1. hcp Cr: PBE volume 11.9 Å³/atom; vs experiment: Cr (Im-3m): volume = 11.99 Å³/atom (diffraction)
2. CoPdLa2Si4 (Amm2): PBEsol volume 18.4 Å³/atom
3. Al2Ga3As5 (I-4m2): PBE volume 23.7 Å³/atom
4. cubic TiBaO3 (Pm-3m), -2.4% uniaxial strain along [111]: PBEsol volume 12.3 Å³/atom; vs experiment: unstrained TiBaO3 (Pm-3m): volume = 13.14 Å³/atom (298 K, diffraction)
5. Cu3Gd2P4 (Ibam): PBE+U volume 16.8 Å³/atom
6. Ga3N2Sb (P3m1), +1.5% biaxial strain in the (0001) plane: r2SCAN+rVV10 volume 16.8 Å³/atom
7. T′-CuLa2O4, +1.2% uniaxial strain along [110]: PET-OMat-S (machine-learned potential) volume 14.7 Å³/atom; vs experiment: unstrained CuLa2O4 (Cmce): volume = 13.58 Å³/atom (diffraction)
8. BiSb3Te6 (R3m), +0.5% biaxial strain in the (0001) plane: PBE+D3(BJ) volume 32.1 Å³/atom
9. CoFeB2 (I-4m2): PET-OMat-S (machine-learned potential) volume 7.9 Å³/atom
10. PbCdTe2 (P-4m2): PET-OMAD-S (machine-learned potential) volume 40.1 Å³/atom
11. Ca3CTe (Pm-3m): TPSS volume 25.5 Å³/atom
12. AuLi3Cl4 (I4/mmm): PBE volume 19.2 Å³/atom
13. Ti2NbN3 (I4/mmm), +1.2% biaxial strain in the (001) plane: PET-MAD-S 1.6 (machine-learned potential) volume 10.2 Å³/atom
14. ZnSnPAs (I212121), +1% biaxial strain in the (001) plane: PET-MAD-S 1.6 (machine-learned potential) volume 24.2 Å³/atom
15. β-AlNi: PET-OMAD-S (machine-learned potential) volume 11.7 Å³/atom; vs experiment: volume = 11.96 Å³/atom (diffraction)
16. Ga4InN5 (R3m): PBE volume 12.6 Å³/atom
17. ilmenite-type LiAsO3 (R-3), +0.8% biaxial strain in the (0001) plane: PET-OMAD-S (machine-learned potential) volume 9.9 Å³/atom; vs experiment: unstrained LiAsO3 (R-3): volume = 9.48 Å³/atom (diffraction)
18. AlGaO3 (R32): MACE-MPA-0 (machine-learned potential) volume 9.4 Å³/atom
19. NbInSr2O6 (P4/mmm): SevenNet-0 (machine-learned potential) volume 14.3 Å³/atom; vs experiment: NbInSr2O6 (P21/c): volume = 13.35 Å³/atom (diffraction)
20. Tl2CrF5 (Cmcm): PBE+U volume 20.5 Å³/atom
21. AuGdAs (Pnma): PBE+U volume 21.7 Å³/atom
22. PtZrSe4 (P2/m): r2SCAN+D3(BJ) volume 23.4 Å³/atom
23. laitakarite (Bi4Se3), +1% biaxial strain in the (11-20) plane: PET-OMat-S+D3(BJ) (machine-learned potential) volume 30.2 Å³/atom; vs experiment: unstrained Bi4Se3 (R-3m): volume = 30.08 Å³/atom (diffraction)
24. Ga4ZnMgO8 (F-43m): r2SCAN volume 10.4 Å³/atom